Calculated properties

Crystal, Space group, Functional, ΔHf [eV atom⁻¹], measured
Fe1 O3 Tb1, #161, r²SCAN, -2.79, Fe1 O3 Tb1 (Pnma): formation enthalpy -1384 kJ/mol (compiled experimental thermochemistry)